BLYP gives ordered Mg₀.₄Zn₀.₆O in Imm2 (-1.5% equibiaxial strain in (001)) (remark: doubtful) a hole effective mass (harmonic mean over directions) of 0.875 m₀.

When unstrained Rh (Fm-3m) is measured, the volume is 13.75 Å³/atom (diffraction). r2SCAN gives elemental rhodium (Rh) (uniaxial [110] strain of -1%) a cell volume per atom of 13.6 A^3/atom.

r2SCAN predicts that ordered Y₂S₀.₅Te₂.₅ in C2/m (lattice parameters set to Sc₄STe₅ values) has a near-Fermi-level density of states (DOS, window half-width ≈ 0.2 eV) of 0.190 states/eV per atom.

r2SCAN gives Sc2Pb3Ge in Pm a near-Fermi-level density of states (DOS, window half-width ≈ 0.2 eV) of 0.495 states/eV per atom.

r2SCAN gives La₃Fe₂Sn₇ in Cmmm a magnetic moment per atom of 0.32 Bohr magnetons per atom.

sX-LDA predicts that BaIr2BAs in I4mm (+1.8% shear strain between [110] and [001]) has a near-Fermi-level density of states (DOS, window half-width ≈ 0.2 eV) of 0.252 states/eV per atom.

In the lab, Al (Fm-3m) shows a volume of 16.41 Å³/atom (diffraction). SCAN predicts that aluminium (Al) in Im3̄m has a cell volume per atom of 16.7 A^3/atom.

mBEEF predicts that ordered Ba₀.₅Sr₀.₅RhO₃ in P3m1 has a near-Fermi-level density of states (DOS, window half-width ≈ 0.2 eV) of 0.603 states/eV per atom.

HSE06 gives LiGe₂P₃ in Imm2 a calculated direct gap E_g,dir of 1.070 eV, a hole effective mass (harmonic mean over directions) of 0.623 m₀, a G_H of 35.78 GPa, a Young's modulus (Voigt–Reuss–Hill average) of 89.78 GPa, a Poisson's ratio from the Hill-averaged bulk and shear moduli of 0.255 and a speed of sound (longitudinal, polycrystalline) of 5.702 km s⁻¹.

HSE06 predicts that CaYPd2Sn2 in P-3m1 has a near-Fermi-level density of states (DOS, window half-width ≈ 0.2 eV) of 0.388 states/eV per atom.

Experimentally, CrB2 (P6/mmm) has an ordered moment of 0.5 μB (for Cr, in a cycloidal order, by neutron scattering, on a very thin sample). LDA predicts that AlB2-type CrB2 in P6/mmm has a near-Fermi-level density of states (DOS, window half-width ≈ 0.4 eV) of 0.660 states/eV per atom and a max. atomic spin moment m_s of 1.393 μ_B.

PBEsol predicts that Ru₄Co₂PtNi in Amm2 has a lowest optical-branch frequency at the BZ center (negative for an imaginary mode) of 103.2 cm⁻¹.

PBEsol predicts that LaAg₂GeSb in P4/nmm has a cell volume per atom of 22.4 A^3/atom.

r2SCAN gives SrCo₄P₃ in P4/mmm (lattice parameters set to SrRh₄P₃ values) a near-Fermi-level density of states (DOS, window half-width ≈ 0.2 eV) of 0.746 states/eV per atom.

GW (G0W0 from r2SCAN) gives In2Al2BP5 in Cm (+1.2% biaxial strain in the (010) plane) a calculated band gap of 1.53 eV.

r2SCAN gives Al2S3 in I41md an effective mass of electrons of 0.43 m₀.

PBEsol gives scheelite-type barium tungsten oxide (-0.75% equibiaxial strain in (001)) a cell volume per atom of 16.4 A^3/atom.

PBEsol predicts that ordered V₃Sn₀.₅Si₀.₅ in Pm3̄ has a near-Fermi-level density of states (DOS, window half-width ≈ 0.2 eV) of 1.416 states/eV per atom, a G_H of 65.04 GPa, a Young's modulus (Voigt–Reuss–Hill average) of 175.2 GPa, an elastic stiffness c11 of 285.2 GPa, an elastic stiffness c12 of 142.6 GPa and an elastic stiffness c44 of 61.16 GPa.

N12 gives BaMgAgGa in R3m (uniaxial [0001] strain of +1.2%) a cell volume per atom of 27.8 A^3/atom.

PBEsol gives ordered Cd₀.₃₇₅Zn₀.₆₂₅S₀.₅Se₀.₅ in P3m1 (external pressure of 4 GPa) a cell volume per atom of 21.5 A^3/atom.

r2SCAN gives FeCoPd6 in P4/mmm (-1.5% biaxial strain in the (001) plane) a magnetic moment per atom of 0.95 Bohr magnetons per atom.

r2SCAN gives tantalum monophosphide (TaP) in I4₁md (uniaxial [001] strain of +2%) a mean transverse normal strain of -0.504 %.

PBEsol gives Ta₃W₃Mo₂ in Immm a calculated band gap of 0.00 eV.

rev-vdW-DF2 gives ordered Hf₀.₈Zr₀.₂S₁.₈Se₀.₂ in P3m1 a cell volume per atom of 22.3 A^3/atom.

PBEsol predicts that Ta5Al3 in I4/mcm has a calculated band gap of 0.00 eV.

vdW-DF3-opt1 gives Cs2AgAuTe2 in P-6m2 a G_H of 14.76 GPa, a Young's modulus (Voigt–Reuss–Hill average) of 38.01 GPa, an elastic stiffness c11 of 67.91 GPa, an elastic stiffness c12 of 38.42 GPa, an elastic stiffness c13 of 13.06 GPa and an elastic stiffness c33 of 33.54 GPa.

r2SCAN gives In₇Zn₅ in Pmm2 a cell volume per atom of 21.3 A^3/atom.

HSE06 predicts that TiIrRhGa in I4̄m2 has a cell volume per atom of 14.1 A^3/atom.

HSE06 predicts that WPdNi₂Ge₂ in P4mm (applied [110]–[001] shear of +1.12%) has a near-Fermi-level density of states (DOS, window half-width ≈ 0.2 eV) of 0.443 states/eV per atom, an E_strained − E_unstrained of 0.320 meV/atom and a τ of 0.688 GPa.

PBEsol gives CaY₃Zn₈ in R3m (lattice parameters set to CaY₃Al₈ values) a calculated band gap of 0.00 eV.

HSE06 predicts that gallium(III) arsenate (GaAsO₄) in P2₁/c has a calculated band gap of 3.07 eV.

SCAN gives ordered V₂In₀.₅Al₀.₅C in P6̄m2 (remark: doubtful: it includes the strain energy of another functional's geometry) a formation energy per atom of -0.52 eV per atom.